Compound, Space group, System, Theory, Result, experimental value
LiSrBi2Br, "I4/mmm, tetragonal", -, "r2SCAN+rVV10, for the best-conducting or the mean polarisation", energy of the lowest plasmon for the best-conducting or the mean polarisation 11.72 eV, -
Zn4SbPI2, R3m, -, r2SCAN+rVV10, density 5.29 g/cm³; energy above competing phases 228 meV/atom; cohesive energy 2.12 eV/atom; states at Fermi level 0.23 per eV per atom, -
post-perovskite calcium tin oxide, -, temperature: 300, Boltzmann equation in PET-MAD (on a structure that the potential relaxed and DFT didn't), free path beyond which half of the heat is carried at 300 K by the Boltzmann equation in a learned potential 23.9 nm, -
K2AgBiCl6, R3, -, HSE, computed least direct gap 4.09 eV, -
Li2CaTeI2, "I4/mmm, tetragonal", -, "r2SCAN+rVV10 with independent particles and HSE06's gap, where absorption reaches 1 per μm", photon energy at which absorption reaches 1 per μm 3.17 eV, -
BiAuSeBr2, "Cmcm, orthorhombic", -, r2SCAN+D4, density 7.77 g/cm³, -
AuPb2, Pa-3, -, r²SCAN, formation energy -0.02 eV per atom, AuPb2 (I4/mcm): formation enthalpy -1.5 kcal/mol (298 K)
HgAlS2, Amm2, -, r2SCAN+rVV10, computed least direct gap 2.45 eV, -
cesium triborate (CsB3O5), "P4_1, tetragonal", -, r²SCAN, formation energy -2.57 eV per atom, -
Sr2SnGeO6, I4/m, -, r²SCAN, density-of-states mass of the electrons 0.29 mₑ; electron mass in the lightest direction 0.27 mₑ; electron mass in the heaviest direction 0.31 mₑ; electrons' distance to the next band at their edge 4.13 eV; density-of-states mass of the holes 6.46 mₑ; hole mass in the lightest direction 1.00 mₑ, -
InSb2Se4Br, C2/m, -, HSE, computed band gap 1.60 eV, band gap 1.35 eV (UV-vis diffuse reflectance)
K2HgBi, "I4/mmm, tetragonal", -, r²SCAN, density 5.73 g/cm³; energy above competing phases 90 meV/atom; cohesive energy 1.48 eV/atom; states at Fermi level 0.15 per eV per atom, -
Li2Rh2PdZn, P-6m2, -, "phonons alone in PBEsol, at 300 K", mean free path of electrons at 300 K 13.9 nm, -
Mg3AuGa5, "P-62m, hexagonal", -, r²SCAN, share of sunlight that a flat surface absorbs 30 %; plasmonic quality −ε1/ε2 at 300 nm 1.41; reflectance at 300 nm 71 %; transmittance of daylight through a film 10 nm thick 10 %; contrast of the reflectance between polarisations at 300 nm 20 points; ratio of the second-greatest to the greatest of the three principal plasma energies 0.82, -
BaH(BH4), "F-43m, cubic", -, r2SCAN+rVV10, computed band gap 3.87 eV, -
Li2AlO2F, "P-3m1, trigonal", -, r²SCAN, magnetic moment 0.00 μB per atom, -